beta-Si3N4 (P63/m), started as P63 by SevenNet-l3i5+D3(BJ) (machine-learned potential) → volume 10.4 Å³/atom; vs measured: volume = 10.39 Å³/atom (150 K, diffraction)
Ga₂MgS₂Se₂ (C2), (001)-plane biaxial strain: +0.75% by PBE → volume 24.9 Å³/atom
L12 Al₃Lu by PBE → volume 18.4 Å³/atom
spinel Rh₂MgO₄ by PBEsol → volume 11.1 Å³/atom; vs measured: volume = 11.08 Å³/atom (diffraction)